crystal	symmetry	theory	cell volume per atom [A^3/atom]	expt.
In₄PdLa	Cmcm	DFT-r2SCAN	24.1	-
Mg2Cd2ZnS5	Imm2	r²SCAN+D3(BJ)-ATM	22.8	-
InZnPO	Pmc2₁	SevenNet-l3i5 (machine-learned potential)	18.2	-
ZrIn₄Te₄	P1̄	DFT-PBEsol	29.5	-
NiCoGe	P6̄2m	DFT-r2SCAN	11.4	-
Ti3Rh4Pd	P4/mmm	PET-OMat-S (machine-learned potential)	14.9	-
ZrCu₂Tl₂S₄	C2/m	DFT-PBEsol	20.2	-
Sc3Pd2Cu	P4/mmm	DFT-r2SCAN	17.7	-
Ca2ScO3	Immm	DFT-r2SCAN	12.6	-
Ba₂Se₃	P1̄	DFT-PBEsol	32.7	-
Si₄CGe₃	P4̄m2	DFT-r2SCAN	18.1	-
SiTe	Cmc2₁	HSE06+D3	28.9	-
Bi₄Ca₄O₈ICl₃	Cm	DFT-PBEsol	19.3	-
CaO₄Cl₂	Ccce	HSE06+D3	15.0	volume = 14.84 Å³/atom (293 K, diffraction)
MoTe₂	P6₃mc	DFT (LDA)	24.2	MoTe2 (P63/mmc): volume = 24.96 Å³/atom (diffraction)
ScZr2In3	Cmmm	PET-OMat-S (machine-learned potential)	22.3	-